{"formula": "red bronze KMo3O9", "sg": "C2/m", "xc": "r2SCAN+D3", "formation energy from the elements [eV/atom]": -2.16}
{"formula": "Be4Si2O7(OH)2", "sg": "Cmc21", "xc": "AM05", "a [Å]": 8.760, "cell length b [Å]": 15.338, "c-axis lattice parameter [Å]": 4.592, "observed": "a = 8.713, b = 15.268, c = 4.568 Å (diffraction, on the paper's own axes)"}
{"formula": "monoclinic Li2ZrO3", "sg": "C2/c", "xc": "PET-OMat (a learned potential that was trained on PBE), at its own relaxed structure and not DFT's", "formation energy from the elements [eV/atom]": -2.75, "observed": "formation enthalpy = -1762.3 kJ/mol, or -3.0442 eV/atom (298 K)"}
{"formula": "Tl2Cu2SnS4", "sg": "Ibam", "case": "single point on the r2SCAN geometry", "xc": "HSE06 with spin-orbit coupling", "computed E_g [eV]": 0.91, "observed": "band gap = 1.4 eV (powder)"}
{"formula": "zincospiroffite (Zn2Te3O8)", "xc": "RPBE", "remark": "it relaxed far from the starting structure", "low-frequency dielectric constant": 12.1, "observed": "static permittivity = 16.2 (ceramic, at 4.9 GHz)"}
{"formula": "BaV2O6·H2O", "sg": "P212121", "case": "on the r2SCAN structure", "xc": "LC-ωPBE", "computed E_g [eV]": 10.29}
{"formula": "YMnO3", "sg": "P63cm", "case": "on the r2SCAN+U structure", "xc": "r2SCANh", "computed E_g [eV]": 2.04, "observed": "optical gap = 1.35 eV (powder, absorption edge)"}
{"formula": "PrScO3", "sg": "Pnma", "xc": "LAK", "volume [Å3/atom]": 13.4, "observed": "volume = 13.01 Å³/atom (298 K, diffraction)"}
{"formula": "Mn4Nb2O9", "sg": "P-3c1", "case": "structure relaxed with r2SCAN+D3", "xc": "HSE", "remark": "on the structure from r²SCAN+D3, of the electrons alone, at long wavelengths", "real part of the refractive index": 2.17, "birefringence δ": 0.0933}
{"formula": "rock-salt CsF", "case": "single point on the r2SCAN geometry", "xc": "r2SCAN with independent particles and G0W0's gap, at 589 nm", "real part of the refractive index": 1.47, "birefringence δ": 0.000, "observed": "refractive index = 1.478 (291 K)"}
{"formula": "K2FeGe3Se8", "sg": "P21", "case": "after r2SCAN+rVV10 structural relaxation", "xc": "r2SCAN0", "computed smallest direct band-gap energy E_g,dir [eV]": 3.16, "observed": "band gap = 1.95 eV (monoclinic)"}
{"formula": "BiPS4", "sg": "Ibca", "xc": "r²SCAN", "volume [Å3/atom]": 24.7, "observed": "volume = 24.13 Å³/atom (diffraction)"}